Task: estimate the r²SCAN result for S(O) in double perovskite Sr2GaTaO6 [Fm-3m] (1 out of 18) (remark: doubtful: the cell's symmetry or starting geometry may have kept it from a lower structure).
Answer: computed largest gap near EF 3.343 eV and computed gap between the highest occupied and lowest unoccupied levels 3.343 eV

Task: estimate the DD-r²SCANH result for triclinic TlGeF2Br [P-1].
Answer: computed largest gap near EF 4.988 eV and computed gap between the highest occupied and lowest unoccupied levels 4.988 eV

Task: estimate the r²SCAN0 result for monoclinic CaCoS2O8 [C2/m].
Answer: computed largest gap near EF 6.585 eV, computed gap between the highest occupied and lowest unoccupied levels 6.585 eV and largest atomic spin magnetic moment 2.735 μ_B

Task: estimate the r²SCAN result for neutral V(La) (site 1 of 2) in tetragonal La2Cd2PSbO2 [P4mm] (32 atoms/cell).
Answer: computed largest gap near EF 1.450 eV and computed gap between the highest occupied and lowest unoccupied levels 0.000 eV

Q: What does HSE06 give for neutral Ti(Zr) in monoclinic Sr2ZrTiO6 [C2/m] (40 atoms/cell)?
A: The computed largest gap near EF is 3.772 eV and the computed gap between the highest occupied and lowest unoccupied levels is 3.772 eV.

Q: What does DD-r²SCANH give for monoclinic Sc3In3Ga2N8 [C2/m]?
A: The computed largest gap near EF is 2.587 eV and the computed gap between the highest occupied and lowest unoccupied levels is 2.587 eV.

Task: estimate the HSE06 result for Na(Sr) in orthorhombic SrAg2S2 [Fddd] (1 out of 6).
Answer: computed largest gap near EF 2.806 eV and computed gap between the highest occupied and lowest unoccupied levels 0.000 eV

Q: What does HSE06 give for rhombohedral Pb7S6Se [R-3]?
A: The computed largest gap near EF is 0.862 eV and the computed gap between the highest occupied and lowest unoccupied levels is 0.862 eV.

Q: What does HSE06 give for neutral I(i) in trigonal KGeO6I [P312] (54 atoms/cell) (remark: doubtful: a hybrid seldom loses a moment, so this one has probably kept a false state from its start)?
A: The computed largest gap near EF is 2.552 eV, the computed gap between the highest occupied and lowest unoccupied levels is 0.000 eV, the total magnetic moment per cell is 0.000 μ_B and the largest atomic spin magnetic moment is 0.000 μ_B.

Q: What does r²SCANh give for monoclinic MgAl2GeN4 [Pm]?
A: The computed largest gap near EF is 3.619 eV and the computed gap between the highest occupied and lowest unoccupied levels is 3.619 eV.

Task: estimate the HSE06 result for Te substituting for In in hexagonal InGaO3 [P63/mmc] (1 in 6).
Answer: computed largest gap near EF 2.044 eV and computed gap between the highest occupied and lowest unoccupied levels 0.000 eV
In the lab, undoped InGaO3 (β-Ga2O3 type, C2/m) shows a band gap of 3.3 eV (approximate).

Q: What does PBEsol0 give for trigonal Al4PAsSb2 [P3m1]?
A: The computed largest gap near EF is 1.664 eV and the computed gap between the highest occupied and lowest unoccupied levels is 1.664 eV.

Task: estimate the HSE06 result for neutral P(In) in orthorhombic InAl4PAs4 [Imm2] (50 atoms/cell).
Answer: computed largest gap near EF 0.985 eV and computed gap between the highest occupied and lowest unoccupied levels 0.666 eV

Task: estimate the MVS result for Pb4SSeTe2 [P2/m].
Answer: computed largest gap near EF 0.914 eV and computed gap between the highest occupied and lowest unoccupied levels 0.914 eV

Q: What does r²SCANh give for neutral Se(S) (site 2 of 2) in monoclinic Cd8S3Se3Te2 [Pm] (32 atoms/cell)?
A: The computed largest gap near EF is 1.386 eV and the computed gap between the highest occupied and lowest unoccupied levels is 1.386 eV.

Q: What does r²SCANh give for orthorhombic HfTiGe2O8 [Pmmm]?
A: The computed largest gap near EF is 2.703 eV and the computed gap between the highest occupied and lowest unoccupied levels is 2.703 eV.

Task: estimate the HSE06+D3(BJ) result for As(Te) in rhombohedral MgTe [R-3m] (1 out of 14).
Answer: computed largest gap near EF 1.927 eV, computed gap between the highest occupied and lowest unoccupied levels 0.777 eV, total magnetic moment per cell 1 μ_B and largest atomic spin magnetic moment 0.310 μ_B
Experimentally, undoped MgTe (F-43m) has a band gap of 3.67 eV (2 K).

Q: What does HSE06 give for N(O) in rhombohedral BaB2GeO6 [R-3] (1 out of 24)?
A: The computed largest gap near EF is 3.380 eV, the computed gap between the highest occupied and lowest unoccupied levels is 3.380 eV, the total magnetic moment per cell is 1 μ_B and the largest atomic spin magnetic moment is 0.508 μ_B.

Q: What does PBEsol give for Sc(Ga) in ZnGa2O4 spinel (1 out of 8)?
A: The computed largest gap near EF is 2.538 eV and the computed gap between the highest occupied and lowest unoccupied levels is 2.538 eV.

Q: What does TPSSh give for Zn3Ga2Se6 [R3]?
A: The computed largest gap near EF is 2.052 eV and the computed gap between the highest occupied and lowest unoccupied levels is 2.052 eV.

Task: estimate the HSE06 result for neutral Vac(V) in cubic RbVN2 [Fd-3m] (32 atoms/cell).
Answer: computed largest gap near EF 0.635 eV, computed gap between the highest occupied and lowest unoccupied levels 0.000 eV, total magnetic moment per cell 5 μ_B and largest atomic spin magnetic moment 0.476 μ_B

Q: What does MN15 give for ilmenite MgTiO3?
A: The computed largest gap near EF is 7.226 eV and the computed gap between the highest occupied and lowest unoccupied levels is 7.226 eV.
As measured, it has a band gap of 3.7 eV (geikielite).

Task: estimate the mBJ result for neutral Hf(i) in monoclinic HfWO5 [C2/m] (28 atoms/cell).
Answer: computed largest gap near EF 2.700 eV and computed gap between the highest occupied and lowest unoccupied levels 0.279 eV

Task: estimate the MVS result for Se(O) (site 1 of 2) in hexagonal BaTiO3 [P63/mmc] (1 out of 18).
Answer: computed largest gap near EF 1.072 eV and computed gap between the highest occupied and lowest unoccupied levels 1.072 eV
Experimentally, BaTiO3 (P4mm) has a band gap of 3.3 eV (n-type).

Q: What does LDA give for ZnN6 [C2]?
A: The computed largest gap near EF is 3.532 eV and the computed gap between the highest occupied and lowest unoccupied levels is 3.532 eV.

Task: estimate the DD-PBE0 result for a neutral Sn vacancy (site 2 of 3) in HfSn3S4Se4 [P3m1] (36-atom cell).
Answer: computed largest gap near EF 1.220 eV and computed gap between the highest occupied and lowest unoccupied levels 1.220 eV

Task: estimate the HSE06 result for Ge(Se) in chalcopyrite AgAlSe2 [I-42d] (1 out of 16).
Answer: computed largest gap near EF 1.116 eV and computed gap between the highest occupied and lowest unoccupied levels 1.116 eV
When undoped AgAlSe2 (chalcopyrite, I-42d) is measured, the band gap is 2.55 eV.

Task: estimate the AK13 result for trigonal InAl3P2As2 [P3m1].
Answer: computed largest gap near EF 2.619 eV and computed gap between the highest occupied and lowest unoccupied levels 2.619 eV

Q: What does HSE06 give for monoclinic BiIn3Se6 [P21/m]?
A: The computed largest gap near EF is 1.792 eV and the computed gap between the highest occupied and lowest unoccupied levels is 1.792 eV.

Q: What does revM11 give for eulytine (Bi4Si3O12)?
A: The computed largest gap near EF is 10.43 eV and the computed gap between the highest occupied and lowest unoccupied levels is 10.43 eV.
In experiments on Bi4Si3O12 (I-43d), the optical gap is 4.35 eV (single crystal, transmission cut-off wavelength).

Q: What does HSE06 give for Mg substituting for Zn in Sc2ZnSnN4 [Pm] (1 in 4)?
A: The computed largest gap near EF is 2.168 eV and the computed gap between the highest occupied and lowest unoccupied levels is 2.168 eV.

Q: What does r²SCAN+D4 give for Br(S) (site 1 of 3) in wurtz-stannite Cu2ZnSiS4 (1 out of 16)?
A: The computed largest gap near EF is 0.842 eV and the computed gap between the highest occupied and lowest unoccupied levels is 0.842 eV.
Experiment gives undoped Cu2ZnSiS4 (orthorhombic, wurtzite-derived, Pmn21) a band gap of 3.04 eV.